Compound	Symmetry	Method	Volume [Å³ per atom]	measured
CuFe3Nb2	P6_3/mmc	r²SCAN	13.5	-
TiZnCs2Se4	Fddd	r²SCAN+rVV10	33.3	-
HgRbF5	C2/m	r²SCAN	18.2	-
TlCu2O2	Imma	r²SCAN+U	15.1	volume 14.99 Å³/atom (diffraction)